Calculated properties

rock-salt ScC (Fm-3m), (001) surface, 13.9 Å film by GGA-PBEsol -> surface energy γ 1.48 J m⁻²
Na3BiO4 (P2/c), neutral Na vacancy (site 3 of 3), 32-atom cell by LDA -> M_tot per cell 0.999 μ_B, maximum site-projected spin moment 0.514 μ_B
trigonal Zn3Hg3Cd2S8 (P3m1) by GGA-PBE -> a 4.068 Å, lattice constant c 26.94 Å
rhombohedral lanthanum aluminate (R-3c) by GW (G0W0@PBE) -> calculated band-gap energy 5.66 eV; vs expt.: band gap = 5.6 eV (perovskite)
monoclinic GaCsSe3 (010) surface (P21/c), 12.8 Å thin film by GGA-PBEsol -> surface energy γ 0.11 J m⁻²
orthorhombic Ta3CN2 (010) surface (Amm2), 18.4 Å thin film by GGA-PBE -> calculated band-gap energy 0.00 eV
rhombohedral Zn2AsBr (11-20) surface (R3m), 4.0 Å thin film by HSE -> EA 2.91 eV
NaCl-type aluminum arsenide by LDA (VWN) -> density of electronic states g(E) within roughly 0.4 eV on either side of the Fermi level 0.379 states/eV per atom
tetradymite (Bi2Te2S), sheet, 2-layer-thick film by optB88-vdW -> EA 4.82 eV
rhombohedral CdPbTe2 (R3m), sheet, 2-layer-thick film by vdW-DF-cx (remark: doubtful) -> EA 4.59 eV
In2GaAlAs4 (R3m) by GGA-PBEsol -> a 4.161 Å, lattice constant c 40.80 Å
rhombohedral ordered CdS0.6Se0.4 (R3m), Se-site Sb (Sb_Se) (site 1 of 2), 25% Sb doping by GGA-PBEsol -> a 4.178 Å, lattice constant c 52.63 Å, avg. dopant–NN distance (4 neighbors) 2.804 Å, relative change in volume per atom 1.468 %
Ge2PBr, I substituting for Br in a sheet, 1 in 8 by LDA (remark: doubtful) -> valence band maximum below the vacuum level 5.65 eV
monoclinic H4CdZnO4 (P2/m), neutral H vacancy (V_H) (site 2 of 2), 30-atom simulation cell, with respect to the elemental phases by LDA (remark: doubtful: it includes the strain energy of another functional's geometry) -> E_f 2.69 eV
trigonal Ga5AlAs6 (P31m) by PET-OMAD-S (machine-learned potential) -> formation enthalpy -0.33 eV/atom
monoclinic PtGeO3 (010) surface (Cc), 17.6 Å thin film by r²SCAN -> EA 5.28 eV
monoclinic AlGa3PSb3 (Cm) by GGA-PBE -> a 14.15 Å, unit-cell edge length b 4.279 Å, lattice constant c 7.395 Å, β (conventional cell) 100.0 deg
W3MoS7Te (Cm), sheet, 1 layer by r2SCAN+D3(BJ) (remark: doubtful) -> EA 3.68 eV
wurtzite indium antimonide (10-10) surface, 12.1 Å thin film by PBEsol+D3(BJ) -> valence band maximum below the vacuum level 4.52 eV; vs expt.: InSb (F-43m): ionisation energy = 4.77 eV
trigonal ScGe2SbTe5 (P3m1), Sc-site Bi (Bi_Sc), 1/4 substitution by LDA -> calculated widest DOS gap near the Fermi level EF 0.506 eV, calculated energy gap between occupied and unoccupied states 0.506 eV
monoclinic SnZrSSe3 (Cm), sheet, 2-layer-thick film by PBE+D3(BJ) -> nearest-neighbor distance averaged over all atoms 2.633 Å, thickness between the outermost atoms 9.461 Å, mean interlayer spacing ⟨d⟩ 6.066 Å
trigonal NbSi3C4 (P3m1), neutral Si-on-Nb antisite defect (Si_Nb), 32-atom simulation cell, with respect to the elemental phases by r²SCAN -> E_f -0.87 eV
rhombohedral InZnScO4 (R3m) by MACE-MPA-0 (machine-learned potential) (remark: without LO-TO splitting) -> highest phonon wavenumber at q = 0 (without LO–TO splitting) 561 cm^-1
hexagonal BN (boron nitride) (P-6m2), sheet, 1 monolayer by revPBE -> calculated min. direct gap 4.716 eV; vs expt.: BN (hexagonal (layered), P63/mmc): smallest direct gap = 6.42 eV (film, 300 K, photocurrent excitation spectroscopy)